Simulation summary

cubic NiSe in Fm-3m, at 3 GPa by GGA-PBEsol → average volume per atom 14 Å³/atom [experiment: NiSe (P63/mmc) at ambient pressure: volume = 15.51 Å³/atom (diffraction)]
rhombohedral Pb2ZrSnO6 in R3m, +1.6% biaxial strain in the (0001) plane, other dimensions held by DFT-LDA (remark: doubtful) → strain energy per atom 7.081 meV/atom
tetragonal BaSrTi2O6 in P4mm by revPBE → electron band mass 0.59 m0
orthorhombic Sn2Pb3CGe4 in Imm2 by r²SCAN → theoretical density 6.968 g/cc, mean nearest-neighbour distance 2.586 angstrom, a 4.210 angstrom, lattice constant b 4.305 angstrom, c-axis length 30.55 angstrom, mean radius of the first coordination shell around the lead site 2.654 angstrom
tetragonal CsBr2F in P4/mmm by WC → lowest Γ-point phonon frequency excluding acoustic modes (imaginary reported as negative) 45.45 cm-1
HfZrSiGeO8 in Imm2 by SevenNet-0 (machine-learned potential) → average volume per atom 11 Å³/atom
ilmenite LiNbO3 by GGA-PBEsol → a 5.193 angstrom, c-axis length 14.16 angstrom, theoretical density 4.456 g/cc, mean nearest-neighbour distance 1.936 angstrom, smallest first-neighbour distance of niobium 1.887 angstrom, maximum first-shell Nb–neighbour separation r_max 2.118 angstrom [experiment: a = 5.212, c = 14.356 Å (powder, Powder X-ray Rietveld refinement); LiNbO3 (R3c): density = 4700 kg/m³ (single crystal, trigonal 3m)]
tetragonal In2AlSb3 in I-4m2 by rev-vdW-DF2 → lowest Γ-point phonon frequency excluding acoustic modes (imaginary reported as negative) 40.77 cm-1
rhombohedral Ba2NdSbO6 in R-3, -3.6% uniaxial strain along [0001] by GGA-PBEsol → highest spin moment of any atom 2.818 μB
rhombohedral PAs in R3m by DFT-LDA (remark: doubtful: it relaxed to a cell whose proportions differ from the given one's by over 8%) → calculated band gap E_g 0.0 eV [experiment: P0.5As0.5 (alloy, Cmce): band gap = 0.26 eV (absorption edge from polarised infrared reflection)]
wurtzite AlP in P63mc by GGA-PBE → reciprocal of the direction-averaged inverse hole effective mass 0.438 m0, shear modulus (VRH average) 45.66 GPa, Hill Young's modulus E_H 115.7 GPa, stiffness matrix element C11 150.0 GPa, stiffness matrix element C12 56.20 GPa
YLuAl2O6 in I-42m by r²SCAN (remark: doubtful: it includes the strain energy of another functional's geometry) → enthalpy of formation -3.7 eV atom⁻¹
CoPt2Ni in Pmmm, +3% biaxial strain in the (100) plane by GGA-PBEsol → average volume per atom 13 Å³/atom
rhombohedral Sb2STe2 in R3m by revPBE+D3(BJ) (remark: doubtful: the gap is so narrow that the bands may be inverted) → reciprocal of the direction-averaged inverse hole effective mass 0.071 m0
tetragonal TbCoGa5 in P4/mmm, +3.6% biaxial strain in the (100) plane by PET-OMat-S (machine-learned potential) → average volume per atom 18 Å³/atom
monoclinic FeBi2SnO6 in Cm by GGA-PBE (remark: not the ground state) → near-Fermi-level density of states (DOS, window half-width ≈ 0.2 eV) 0.182 states/eV per atom, spin polarization ratio near the Fermi energy -74.77 %, highest spin moment of any atom 3.275 μB